Crystal & Space group & Case & Theory & Atomic volume [Å^3/atom] & experiment \\
\hline
3R-gallium monoselenide & - & 3 GPa & rev-vdW-DF2 & 23.0 & GaSe (P63/mmc) at ambient pressure: volume = 24.24 Å³/atom (diffraction) \\
HfMnPt2 & P4/mmm & - & WC & 15.5 & - \\
C4H5N3O5 & P-1 & 3 GPa & rVV10 & 8.4 & C4H5N3O5 (P-1) at ambient pressure: volume = 9.84 Å³/atom (170 K, diffraction) \\
Sc4Al3Ge & Pmm2 & - & MACE-MPA-0 (machine-learned potential) & 20.4 & - \\
CuAgAl2S3Te & P1 & P1-ordered, unlike-pair fraction 67% & r²SCAN & 21.7 & - \\
C14H14N4O4 & P-1 & 1 GPa & HSE06+D3 & 8.9 & C14H14N4O4 (P-1) at ambient pressure: volume = 9.93 Å³/atom (298 K, diffraction) \\
AlGaP2Te4Se4 & P1 & uniaxial [100] strain of +1% & PBEsol & 28.3 & - \\
Ir2HgGa & P4_2/mmc & - & PBEsol & 15.4 & - \\
VHf3S4Te4 & P3m1 & - & rVV10 & 26.2 & - \\
Au2Cu3NiIn2 & Amm2 & - & r²SCAN & 15.3 & - \\
Ca2ScFe3O8 & Cm & - & HSE06 & 11.0 & - \\
NbVRu3Si2 & R3m & - & SevenNet-0 (machine-learned potential) & 15.0 & - \\